{"compound": "CuC2N2Te2", "space_group": "P-1", "method": "rVV10", "calculated electronic band gap [eV]": 0.0}
{"compound": "CdSnPSb", "space_group": "I212121", "method": "HSE06", "calculated electronic band gap [eV]": 0.3}
{"compound": "WPt2Ni", "space_group": "I4/mmm", "system": "same cell size and shape as TaPt2Ni", "method": "HSE06", "calculated electronic band gap [eV]": 0.0}
{"compound": "CaGa3Al", "space_group": "I4mm", "system": "at 4 GPa", "method": "r2SCAN", "calculated electronic band gap [eV]": 0.0}
{"compound": "Mn3Pt", "space_group": "P4mm", "method": "HSE06", "remark": "not the ground state", "calculated electronic band gap [eV]": 0.0, "lab value": "Mn3Pt (cubic L1_2, Pm-3m): band gap 0 eV (metallic, no gap)"}
{"compound": "Na3H2F", "space_group": "P-3m1", "method": "GW (G0W0 from r2SCAN)", "calculated electronic band gap [eV]": 6.8}
{"compound": "CdAlGaSe3Te", "space_group": "P1", "system": "under biaxial strain of +1.5% in the (100) plane", "method": "HSE06", "calculated electronic band gap [eV]": 2.5}
{"compound": "NbCd2Ag", "space_group": "P4/mmm", "method": "PBEsol+DMFT", "calculated electronic band gap [eV]": 0.0}
{"compound": "In3GaAl2N6", "space_group": "P3m1", "system": "under biaxial strain of +2.4% in the (0001) plane", "method": "AM05", "calculated electronic band gap [eV]": 0.6}
{"compound": "YPt3P", "space_group": "I4mm", "method": "optB88-vdW", "calculated electronic band gap [eV]": 0.0}
{"compound": "Pb2SiGe2C", "space_group": "P3m1", "method": "MS-PBEl", "calculated electronic band gap [eV]": 0.0}
{"compound": "IrInS", "space_group": "Pmn2_1", "method": "AM05", "calculated electronic band gap [eV]": 0.4}
{"compound": "NaMg2AlSe4", "space_group": "I-42m", "method": "HSE06", "calculated electronic band gap [eV]": 3.6}
{"compound": "Mg2Hg2ZnS5", "space_group": "R3m", "system": "-1.5% biaxial strain in the (11-20) plane", "method": "PBEsol+U", "calculated electronic band gap [eV]": 0.5}
{"compound": "kesterite-type Cu2ZnSnS4", "system": "biaxially strained by +2.4% in the (001) plane, cell otherwise fixed", "method": "r2SCAN", "calculated electronic band gap [eV]": 0.3}
{"compound": "ZrWFe2", "space_group": "P4/mmm", "method": "HSE06", "calculated electronic band gap [eV]": 0.0}
{"compound": "KSbTe2", "space_group": "C2/c", "method": "DSH", "calculated electronic band gap [eV]": 1.7}
{"compound": "Ru4Ni2Al3Ga3", "space_group": "I4/mmm", "method": "optB86b-vdW", "calculated electronic band gap [eV]": 0.0}
{"compound": "2H-WS2", "space_group": "P6_3/mmc", "system": "sheared by +3.38% between the [11-20] and [0001] axes", "method": "DD-PBE0", "calculated electronic band gap [eV]": 1.6, "lab value": "unstrained WS2 (P63/mmc): band gap 1.35 eV (indirect, bulk)"}
{"compound": "GdZn2Al2", "space_group": "I4/mmm", "method": "HSE06", "calculated electronic band gap [eV]": 0.0}
{"compound": "CdIn2SiN4", "space_group": "I-42m", "system": "5 GPa", "method": "evGW@r2SCAN", "calculated electronic band gap [eV]": 1.8}
{"compound": "CaSr3Zn2", "space_group": "P4mm", "system": "same cell size and shape as BaSr3Zn2", "method": "HSE06", "calculated electronic band gap [eV]": 0.0}
{"compound": "TaPd6Al", "space_group": "P4/mmm", "method": "r2SCAN+SOC", "calculated electronic band gap [eV]": 0.0}
{"compound": "Cu2ZnSiS4", "space_group": "Pc", "system": "+0.75% biaxial strain in the (001) plane", "method": "HSE06", "calculated electronic band gap [eV]": 3.0, "lab value": "unstrained Cu2ZnSiS4 (wurtz-stannite, Pmn21): band gap 2.99 eV (indirect, E perpendicular to c, extrapolated to 0 K)"}
{"compound": "BaCaAg2AsP", "space_group": "C2/m", "method": "optB88-vdW", "remark": "doubtful: the gap is so narrow that the bands may be crossed or inverted", "calculated electronic band gap [eV]": 0.1}
{"compound": "Cd7S2Se3Te2", "space_group": "R3m", "method": "PBEsol", "calculated electronic band gap [eV]": 0.0}
{"compound": "BaBeSiO4", "space_group": "Cm", "method": "PBEsol", "calculated electronic band gap [eV]": 4.7}
{"compound": "Na3Sr3AsSb2", "space_group": "P-62m", "system": "4.5 GPa", "method": "HSE06", "calculated electronic band gap [eV]": 1.7}
{"compound": "8H-SiC", "method": "HSE06", "calculated electronic band gap [eV]": 2.7, "lab value": "band gap 2.86 eV (8H, indirect, exciton gap)"}
{"compound": "Rb2PdCl4", "space_group": "P4/mmm", "method": "HSE06", "calculated electronic band gap [eV]": 3.3}
{"compound": "RbK2InCl4", "space_group": "P2/m", "system": "-1.5% biaxial strain in the (001) plane", "method": "HSE06", "calculated electronic band gap [eV]": 4.3}
{"compound": "h-BN", "method": "HISS", "calculated electronic band gap [eV]": 6.2, "lab value": "band gap 6.4 eV (hexagonal, approximate)"}